Computed values

Task: estimate the HSE06@PBE result for rhombohedral Sb2Se2Te in No. 160 (biaxially strained by -1% in the (0001) plane) (remark: doubtful: the step to a band edge, which was taken from another method's bands, may not hold here).
Answer: calculated minimum direct band gap 0.271 eV

Q: What does PW91 give for cubic NiAl (nickel monoaluminide) in No. 198 (in the PtAl lattice)?
A: The calculated VBM–CBM gap is 0.00 eV.
As measured, unstrained NiAl (CsCl structure, Pm-3m) has a band gap of 0 eV (metallic, no gap).

Task: estimate the PET-OMAD-S (machine-learned potential) result for orthorhombic PtHfSi in No. 62 (+2% biaxial strain parallel to (001), zero out-of-plane strain).
Answer: E_strained − E_unstrained 15.93 meV/atom and average in-plane stress (tensile positive) 7.705 GPa

Q: What does r2SCAN0 give for trigonal HgAg5SbO6 in No. 163?
A: The calculated minimum direct band gap is 1.563 eV.

Task: estimate the HSE06@PBE result for Sn2S3Se in P3m1 (+2% biaxial strain in the (0001) plane).
Answer: calculated minimum direct band gap 1.431 eV

Task: estimate the PBE result for trigonal AlInAsP in No. 156.
Answer: ΔHf -0.37 eV atom⁻¹

Task: estimate the PET-MAD-S 1.6 (machine-learned potential) result for monoclinic Ge2Si3 in No. 8.
Answer: mean atomic volume 21.1 Å³/atom

Q: What does LDA give for InGaO3 in R3c (+1.6% biaxial strain in the (11-20) plane, other dimensions held)?
A: The E_strained − E_unstrained is 6.890 meV/atom and the average in-plane stress (tensile positive) is 6.101 GPa.

Task: estimate the PBEsol result for chalcopyrite magnesium silicon nitride in No. 122.
Answer: elastic modulus C33 195.1 GPa, elastic modulus C44 169.3 GPa, Poisson's ratio νH in the Hill approximation 0.273, longitudinal sound velocity vl (polycrystalline) 9.913 km/s, S-wave velocity of the polycrystalline material 5.541 km/s and Debye temperature ΘD from the average sound velocity 835.7 K
Experiment gives MgSiN2 (Pna21) a Poisson's ratio of 0.246 (powder), a longitudinal speed of sound of 10.33 km/s (polycrystal), a transverse speed of sound of 5.99 km/s (polycrystal) and a Debye temperature of 900 K (polycrystal, from elastic constants).

Task: estimate the PBE result for trigonal InBNP in No. 156 (remark: without LO-TO splitting).
Answer: highest optical phonon frequency at Γ 903 1/cm

Q: What does LDA (VWN) give for ZrS2 in P-3m1 (remark: doubtful: it includes the strain energy of another functional's geometry)?
A: The structural energy difference relative to the P21/c form is 9.03 meV/atom.

Q: What does revTPSS give for γ-P3N5 in Imm2 (+2.4% biaxial strain in the (001) plane, other dimensions held)?
A: The reciprocal of the direction-averaged inverse hole effective mass is 0.951 m_e.

Q: What does MACE-MPA-0+D3(BJ) (machine-learned potential) give for trigonal LaSbIn2O6 in No. 164?
A: The ΔHf is -2.10 eV atom⁻¹.

Q: What does PBEsol+D3(BJ) give for cubic InAs (indium(III) arsenide) in No. 205?
A: The shear modulus (VRH average) is 26.31 GPa, the Young's modulus (Voigt–Reuss–Hill average) is 69.01 GPa, the elastic modulus C11 is 96.02 GPa, the elastic modulus C12 is 43.49 GPa, the elastic modulus C44 is 26.34 GPa and the Poisson's ratio νH in the Hill approximation is 0.311.
As measured, InAs (F-43m) has a shear modulus of 29.5 GPa (isotropic average of measured elastic constants), a Young's modulus of 74 GPa and a Poisson's ratio of 0.28 (polycrystal).

Q: What does r2SCAN give for monoclinic InAlScYN4 in No. 8 ([001] axis strained uniaxially by -2.4%)?
A: The electron effective mass is 0.46 m_e.

Task: estimate the LDA result for chalcopyrite silver thiogallate (biaxially strained by -1% in the (001) plane).
Answer: strain perpendicular to the (001) plane 1.478 %